Computed values

Compound	Symmetry	Functional	Remark	Result	experimental value
L12 CrCo3	-	r²SCAN	-	density ρ 8.776 g/cm^3; ⟨dNN⟩ 2.483 Å; unit cell dimension a 3.511 Å; average distance from the Co site to its 12 nearest neighbors 2.483 Å	-
CuZrSn	P63mc	r²SCAN	-	density ρ 8.063 g/cm^3; ⟨dNN⟩ 2.690 Å; unit cell dimension a 4.451 Å; c-axis length 6.565 Å; average distance from the Zr site to its 14 nearest neighbors 3.091 Å	-
InBiTe2	C2/m	PBEsol	-	density ρ 6.509 g/cm^3; ⟨dNN⟩ 2.957 Å; unit cell dimension a 18.63 Å; b lattice parameter 4.328 Å; c-axis length 7.342 Å; lattice parameter β (conventional cell) 93.66 degrees	-
CdPbSe2	P4/mmm	r²SCAN	-	density ρ 7.539 g/cm^3; ⟨dNN⟩ 2.973 Å; average bond length from Pb to its 6 closest atoms 2.974 Å; average bond length from Cd to its 6 closest atoms 2.974 Å	-
K2PdBr4	I4/mmm	HSE06	-	density ρ 3.374 g/cm^3; ⟨dNN⟩ 2.734 Å; unit cell dimension a 7.530 Å; c-axis length 8.754 Å; average bond length from K to its 8 closest atoms 3.453 Å	K2PdBr4 (P4/mmm): density 3.559 g/cm³
ScN	P-6m2	r²SCAN	-	density ρ 4.166 g/cm^3; ⟨dNN⟩ 2.280 Å; unit cell dimension a 3.101 Å; c-axis length 2.823 Å; average distance from the Sc site to its 6 nearest neighbors 2.280 Å	ScN (phase not stated): density 4.21 g/cm³ (theoretical density, cubic)
Ga6AlP5As2	R3m	r²SCAN	-	density ρ 4.242 g/cm^3; ⟨dNN⟩ 2.372 Å; unit cell dimension a 3.900 Å; c-axis length 66.89 Å; average distance from the Ga site to its 4 nearest neighbors 2.386 Å	-
Ir3Ru	P4/mmm	r²SCAN	-	density ρ 20.06 g/cm^3; ⟨dNN⟩ 2.694 Å; unit cell dimension a 2.707 Å; c-axis length 7.659 Å; average distance from the Ru site to its 12 nearest neighbors 2.695 Å	-
Y5SbAs4	Immm	r²SCAN	-	density ρ 5.588 g/cm^3; ⟨dNN⟩ 2.915 Å; unit cell dimension a 4.162 Å; b lattice parameter 5.918 Å; c-axis length 20.90 Å; average distance from the Y site to its 6 nearest neighbors 2.953 Å	-
Nb3V2Cr	Cmmm	r²SCAN	-	density ρ 7.790 g/cm^3; ⟨dNN⟩ 2.659 Å; unit cell dimension a 4.288 Å; b lattice parameter 13.69 Å; c-axis length 3.141 Å; average bond length from V to its 8 closest atoms 2.727 Å	-
Mn2FeSi	F-43m	r²SCAN	not the ground state	density ρ 6.710 g/cm^3; ⟨dNN⟩ 2.497 Å; unit cell dimension a 5.768 Å; average distance from the Si site to its 8 nearest neighbors 2.497 Å	a = 5.672 Å (polycrystal, 295 K, X-ray diffraction)
RuAgZn2	Fm-3m	r²SCAN	-	density ρ 9.989 g/cm^3; ⟨dNN⟩ 2.637 Å; unit cell dimension a 6.090 Å; average distance from the Ag site to its 8 nearest neighbors 2.637 Å	-
Sc4CB	P2/m	r²SCAN	-	density ρ 2.932 g/cm^3; ⟨dNN⟩ 2.299 Å; unit cell dimension a 5.776 Å; b lattice parameter 3.294 Å; c-axis length 6.057 Å; lattice parameter β (conventional cell) 94.99 degrees	-
CaPt5	P6/mmm	PBEsol	-	density ρ 15.78 g/cm^3; ⟨dNN⟩ 2.729 Å; unit cell dimension a 5.310 Å; c-axis length 4.376 Å; average distance from the Ca site to its 18 nearest neighbors 3.316 Å	a = 5.322, c = 4.368 Å
Ca2BN2I	R-3m	r²SCAN	-	density ρ 3.361 g/cm^3; ⟨dNN⟩ 2.023 Å; unit cell dimension a 3.943 Å; c-axis length 27.06 Å; average distance from the I site to its 6 nearest neighbors 3.319 Å	-
MgZn2Te3	Pmn21	r²SCAN	-	density ρ 4.923 g/cm^3; ⟨dNN⟩ 2.670 Å; unit cell dimension a 4.397 Å; b lattice parameter 13.29 Å; c-axis length 6.208 Å; average distance from the Te site to its 4 nearest neighbors 2.700 Å	-
Rb5LiO6	Imm2	r²SCAN	-	density ρ 3.505 g/cm^3; ⟨dNN⟩ 2.050 Å; unit cell dimension a 6.170 Å; b lattice parameter 11.39 Å; c-axis length 7.149 Å; average bond length from Rb to its 6 closest atoms 2.834 Å	-
Cu3Te	Pm-3m	PBEsol	-	density ρ 9.062 g/cm^3; ⟨dNN⟩ 2.742 Å; unit cell dimension a 3.878 Å; average distance from the Cu site to its 12 nearest neighbors 2.742 Å	-
W2IrRh5	Amm2	r²SCAN	-	density ρ 15.81 g/cm^3; ⟨dNN⟩ 2.683 Å; unit cell dimension a 4.352 Å; b lattice parameter 5.466 Å; c-axis length 9.489 Å; average bond length from Ir to its 12 closest atoms 2.713 Å	-
Ti4TaMo3Al2	P4mm	r²SCAN	-	density ρ 7.331 g/cm^3; ⟨dNN⟩ 2.727 Å; unit cell dimension a 3.257 Å; c-axis length 15.25 Å; average distance from the Mo site to its first coordination shell 2.811 Å	-
VFeCoGe	F-43m	PBEsol	-	density ρ 8.662 g/cm^3; ⟨dNN⟩ 2.457 Å; unit cell dimension a 5.675 Å; average distance from the Ge site to its 8 nearest neighbors 2.457 Å	-
Fr2MoAgCl6	Fm-3m	HSE06	-	density ρ 4.886 g/cm^3; ⟨dNN⟩ 2.753 Å; unit cell dimension a 10.54 Å; average distance from the Cl site to its 2 nearest neighbors 2.636 Å	-
ZnIn6SiN8	P-42m	r²SCAN	-	density ρ 6.559 g/cm^3; ⟨dNN⟩ 2.000 Å; unit cell dimension a 4.836 Å; c-axis length 9.684 Å; average distance from the In site to its 4 nearest neighbors 2.161 Å	-
Mg3Zn2In	P4/mmm	r²SCAN	-	density ρ 4.586 g/cm^3; ⟨dNN⟩ 2.889 Å; unit cell dimension a 3.192 Å; c-axis length 11.32 Å; average distance from the Zn site to its 13 nearest neighbors 2.987 Å	-